monoclinic CrTiCN (space group Cm, no. 8), +2.4% [001]/[010] shear strain by PBEsol → net magnetization 0.00 μB per atom
cubic potassium lithium molybdenum chloride KLiMoCl6 (space group F-43m, no. 216) by SevenNet-l3i5 (machine-learned potential) → formation energy from the elements -1.28 eV/atom
hexagonal RbMgF3 (space group P63/mmc), +1.2% biaxial strain in the (0001) plane by PBEsol → strain perpendicular to the (0001) plane -0.646 %
orthorhombic Mn-Fe-Ni compound MnFeNi2 (space group Pmmm, no. 47), (001) in-plane biaxial strain of +2% by LDA (VWN) → near-Fermi-level density of states (DOS, window half-width ≈ 0.4 eV) 1.061 states/eV per atom, highest spin magnetic moment among all atomic sites 2.698 μ_B
trigonal ordered Hf0.5Ti0.5N (space group P-3m1, no. 164) by AM05 (remark: doubtful: it includes the strain energy of another functional's geometry) → formation energy from the elements -1.50 eV/atom
trigonal tantalum tungsten molybdenum nitride TaW2MoN4 (space group P-3m1, no. 164), (0001) in-plane biaxial strain of -1.6% by r2SCAN → strain perpendicular to the (0001) plane 0.933 %
In2GaBi3 (space group Imm2) by r2SCAN (remark: doubtful: it includes the strain energy of another functional's geometry) → formation energy from the elements -0.04 eV/atom
AlB2N2P (space group Imm2), -2.4% biaxial strain in the (001) plane by PBEsol → distance from Al to its farthest first-shell neighbor 1.858 angstrom, strain perpendicular to the (001) plane 0.783 %
monoclinic Hf3ZrS7Se (space group Cm, no. 8) by PBE+D3(BJ) → V/N 21.9 Å3/atom
ZrPtS2Se2, 2D form by revPBE → hole eff. mass (directional harmonic avg.) 0.362 m_0
RuAl2 (space group I4/mmm) by optB86b-vdW (remark: doubtful: it includes the strain energy of another functional's geometry) → formation energy from the elements -0.65 eV/atom
trigonal GeSi5C6 (space group P3m1, no. 156), at the lattice parameters of SnSi5C6 by HSE06@PBE → computed band gap Eg 2.66 eV
WS2, sheet, -1% biaxial strain in its plane by GFN1-xTB (tight binding) → strain energy per atom 2.473 meV per atom, average in-plane stress σ2D (+ tensile, − compressive) -1.323 N/m
rhombohedral bismuth telluride Bi2Te3 (space group R-3m, no. 166), (0001) in-plane biaxial strain of +2% by GFN1-xTB (tight binding) → V/N 30.5 Å3/atom [measured: unstrained Bi2Te3 (R-3m): volume 33.95 Å³/atom (diffraction)]
monoclinic niobium tungsten vanadium oxide NbWV2O8 (space group P2/m, no. 10), uniaxially strained by +1% along [100] by PBE → lattice parameter along the a axis 4.795 angstrom, length of lattice vector b 2.931 angstrom, lattice constant c 9.436 angstrom, crystal density 6.345 g/cm^3, mean distance to the closest neighbouring atom 1.973 angstrom, shortest V nearest-neighbour distance 1.960 angstrom
trigonal copper indium aluminum oxide Cu2InAlO4 (space group P-3m1, no. 164) by PBEsol → CBM effective mass 0.54 m_0
monoclinic PtPdSe3S (space group P21, no. 4) by HSE06@PBE → computed band gap Eg 0.98 eV
monoclinic magnesium copper oxide Mg3CuO4 (space group C2/m, no. 12) by PBE+D3(BJ) → highest spin magnetic moment among all atomic sites 0.722 μ_B
cubic Mn3Ga (space group Fm-3m, no. 225), ferromagnetic configuration by WC → net magnetization 0.81 μB per atom [measured: Mn3Ga (cubic D0_3, Fm-3m): saturation moment per atom 0.133 μB (film, 300 K, on V-buffered MgO, possible atomic disorder)]
monoclinic ordered Ge0.5Si0.5O2 (space group C2, no. 5) by HSE06@PBE → computed band gap Eg 6.08 eV
orthorhombic calcium manganese lead oxide CaMn2PbO6 (space group Amm2, no. 38) by PBE+U → V/N 12.1 Å3/atom
tetragonal ordered InTe0.5S0.5 (space group P4/mmm, no. 123) by PW91 (remark: doubtful: it includes the strain energy of another functional's geometry) → formation energy from the elements -0.30 eV/atom
monoclinic hafnium platinum selenide HfPtSe4 (space group C2/m, no. 12), (100) plane strained biaxially by +2%, remaining dimensions unchanged by r2SCAN → computed min. direct gap 0.775 eV
Sn2Ge2S4TeSe3, 2D form, biaxial in-plane strain ε = -1.6% by PBEsol (remark: doubtful) → vacuum work function 5.40 eV